Calculated properties

CdSe (cadmium(II) selenide) (space group F-43m), on the lattice of CdS by optB88-vdW -> G_VRH 6.27 GPa, E_VRH 18.37 GPa, c11 88.82 GPa, c12 83.60 GPa, c44 11.13 GPa; vs lab value: CdSe (F-43m): Young's modulus = 53 GPa (film, on GaSb (211)B substrate, nanoindentation); unstrained CdSe (P63mc): shear modulus = 15 GPa (polycrystal, 298 K)
ordered ZnS0.75Se0.25 (space group P3m1), +1.5% biaxial strain in the (0001) plane by PET-OMAD-S (machine-learned potential) -> strain-induced change in total energy 4.025 meV per atom, ⟨σ∥⟩ (tension positive) 2.110 GPa
Li7SbO6 (space group R3), +3.6% shear strain between [1-100] and [11-20] by RPBE -> computed band gap Eg 2.87 eV
ordered Zr0.5Ti0.5Te2, two-dimensional crystal, +2.4% biaxial strain in its plane by PBE -> computed band gap Eg 0.00 eV
WMoCo2Al4 intermetallic (space group Pmm2), +1% biaxial strain in the (001) plane by vdW-DF-cx (remark: not the ground state) -> net magnetization 0.10 μ_B/atom
calcium zirconium lead oxide (Ca2ZrPbO6) (space group Fm-3m) by optB88-vdW (remark: doubtful: it includes the strain energy of another functional's geometry) -> enthalpy of formation -2.66 eV per atom
ordered Sn0.2Si0.8 (space group R3m) by PBEsol -> average volume per atom 22.6 Å³ per atom
manganese iron germanide (MnFeGe2) (space group P6/mmm), -0.5% biaxial strain in the (0001) plane by PET-OMat-S (machine-learned potential) -> average volume per atom 14.6 Å³ per atom
CaLa2SnO6 (space group P21/c) by PBEsol -> average volume per atom 14.2 Å³ per atom
LaNbO4 (space group P-4m2) by PBE -> average volume per atom 12.9 Å³ per atom; vs lab value: LaNbO4 (C2/c): volume = 13.85 Å³/atom (diffraction)
Ba2O5Sb2 (space group P2_1/c), +2% biaxial strain in the (001) plane by r²SCAN -> strain-induced change in total energy 5.940 meV per atom, ⟨σ∥⟩ (tension positive) 2.745 GPa
iridium manganese nitride (Ir3MnN) (space group Pm-3m) by PET-OMat-S (machine-learned potential) (remark: not the ground state) -> G_VRH 75.09 GPa, E_VRH 202.6 GPa, c11 343.1 GPa, c12 164.3 GPa, c44 66.82 GPa, Poisson's ratio (Hill) 0.349
ordered W0.5Mo0.5O3, two-dimensional crystal, +2.4% uniaxial strain along a shortest lattice vector, other dimensions held by PBEsol (remark: doubtful) -> IP 8.09 eV
SiGe (space group P63/mmc) by MS2 (remark: doubtful: it includes the strain energy of another functional's geometry) -> enthalpy of formation 0.46 eV per atom
ordered Ga1.5Al0.5O3 (space group R3), on the lattice of In3AlO6 by HSE06@PBE -> computed band gap Eg 2.90 eV; vs lab value: Ga1.5Al0.5O3 (alloy, monoclinic beta, C2/m): band gap = 5.15 eV (film, XPS energy loss onset)
sodium bismuth ruthenium oxide (NaBiRu2O6) (space group R3) by PBE -> net magnetization 0.38 μ_B/atom
Heusler VMn2Al (space group Fm-3m) by PBEsol (remark: doubtful; without LO-TO splitting) -> highest Γ-point phonon frequency 384 cm-1
iron nickel germanide (FeNiGe2) (space group Pmc2_1), -2.25% biaxial strain in the (001) plane by PBEsol -> net magnetization 0.30 μ_B/atom
bromargyrite (silver monobromide), at 1.5 GPa by GFN1-xTB (tight binding) -> average volume per atom 24.5 Å³ per atom; vs lab value: AgBr (Fm-3m) at ambient pressure: volume = 24.04 Å³/atom (diffraction)
SnCdZn2O4 (space group Pm) by optB88-vdW -> computed band gap Eg 1.15 eV
Ag2GeO2 (space group C2/c), +2% uniaxial strain along [001] by PBEsol -> longest O bond length in the first coordination shell 2.234 angstrom, average transverse strain -0.340 %
LiMnC2O6 (space group R32) by PET-OMat-S (machine-learned potential) -> average volume per atom 10.3 Å³ per atom
potassium sodium gold oxide (KNa2AuO2) (space group I4mm) by PBE+D3(BJ) -> computed band gap Eg 2.07 eV
SrPbHfZrO6 (space group R3m) by PBE -> average volume per atom 14.6 Å³ per atom
B1 silver monofluoride by PBEsol (remark: doubtful) -> electronic density of states near the Fermi level (within about 0.2 eV) 0.228 states/eV per atom
corundum-type In2O3 (space group R-3c) by MACE-MPA-0 (machine-learned potential) -> average volume per atom 13.2 Å³ per atom; vs lab value: volume = 12.61 Å³/atom (diffraction)
CuZn2GaS4 (space group I-42m), -1.5% uniaxial strain along [001] by PBEsol -> average volume per atom 18.7 Å³ per atom; vs lab value: unstrained CuZn2GaS4 (I-42m): volume = 19.03 Å³/atom (299 K, diffraction)
silver chromium fluoride (AgCr3F10) (space group P6_3mc) by PBE+U -> maximum local spin moment 2.930 Bohr magnetons
zirconium nickel zinc germanide (Zr2Ni2ZnGe) (space group Amm2), -1% uniaxial strain along [010] by PBEsol -> net magnetization 0.00 μ_B/atom
HfMoN2 (space group P-3m1), -1% biaxial strain in the (10-10) plane by PBE -> cell parameter along the c axis 5.737 angstrom, crystal density 11.56 g/cc, average nearest-neighbor distance 2.220 angstrom, minimum first-shell coordination distance d_min of N 2.210 angstrom, longest N bond length in the first coordination shell 2.252 angstrom, (10-10) out-of-plane strain 0.733 %
ordered Sn0.25Ge0.75O (space group Pm) by rev-vdW-DF2 -> crystal density 4.969 g/cc, average nearest-neighbor distance 1.960 angstrom, cell length a 4.638 angstrom, b 3.145 angstrom, cell parameter along the c axis 9.179 angstrom, β (conventional cell) 90.70 °
ordered In0.4Ga0.6P (space group C2), on the lattice of In2Ga3As5 by PBE+D3 (remark: doubtful: the gap is so narrow that the bands may be inverted) -> hole conductivity effective mass (directional harmonic mean) 0.066 m_e